First-principles data

Formula & Symmetry & Method & Remark & Volume [Å³/atom] & experimental value \\
\hline
CuZn$_8$ & I4/mmm, no. 139 & PET-MAD-S 1.6 (machine-learned potential) & - & 13.8 & - \\
Pt$_3$B$_2$ & R$\bar{3}$c, no. 167 & MS-B86bl & - & 12.1 & - \\
KNi$_2$Se$_2$ & I4/mmm, no. 139 & r2SCAN & - & 19.9 & volume 20.49 Å³/atom (diffraction) \\
Ba$_8$Ir$_4$CuAu$_3$ & R3m, no. 160 & r2SCAN & - & 38.0 & - \\
Nb5Mo4Al & P4/mmm & PET-OMat-S (machine-learned potential) & - & 17.0 & - \\
Co$_2$PdNi & I$\bar{4}$m2, no. 119 & r2SCAN & - & 11.9 & - \\
NaCu$_4$Se$_2$S$_2$ & P3m1, no. 156 & PBEsol & - & 17.5 & - \\
K$_2$Pb$_2$Ge$_2$O$_7$ & P$\bar{3}$, no. 147 & r2SCAN & - & 17.7 & - \\
RbAgHgSe2 & C2/m & PBEsol & - & 29.1 & - \\
AgSbSeS$_2$ & Cm, no. 8 & AM05 & - & 25.6 & - \\
La6Mn2InGaS14 & P3 & PBEsol & not the ground state & 22.4 & - \\
VAlO$_3$ & P2$_1$/m, no. 11 & PET-OMat-S+D3(BJ) (machine-learned potential) & not the ground state & 11.0 & - \\
Mg$_2$Y & I4$_1$/amd, no. 141 & SevenNet-0 (machine-learned potential) & - & 26.3 & Mg2Y (P63/mmc): volume 25.47 Å³/atom (diffraction) \\
TaVMo & Imma & PBEsol & - & 15.6 & - \\
In3Ga5Al2P6As4 & C2 & HSE06 & - & 22.9 & - \\
ZnCu3O4 & Pm-3m & vdW-DF-C09 & - & 9.3 & - \\
Mo$_4$S$_3$Te$_5$ & Cm, no. 8 & LDA & - & 21.5 & - \\
HfTiGaSi$_2$ & Cm, no. 8 & PET-MAD-S 1.6 (machine-learned potential) & - & 15.9 & - \\
Sc$_6$ZnTe$_2$ & P$\bar{6}$2m, no. 189 & PET-OMat-S (machine-learned potential) & - & 22.6 & - \\
YSc$_2$N & R$\bar{3}$m, no. 166 & PBEsol & - & 19.0 & - \\
Ag$_4$Cl$_2$IBr & I$\bar{4}$, no. 82 & GFN1-xTB (tight binding) & - & 30.7 & - \\
Fr$_4$RbBr$_5$ & Immm, no. 71 & PET-MAD-S 1.6 (machine-learned potential) & doubtful: it relaxed to a cell whose proportions differ from the given one's by over 8% & 49.2 & - \\
Nb$_6$PtAl & Pm$\bar{3}$, no. 200 & r2SCAN & - & 17.3 & - \\
Cu$_3$AgCd$_2$Si$_2$Te$_8$ & C2, no. 5 & PBEsol & - & 28.1 & - \\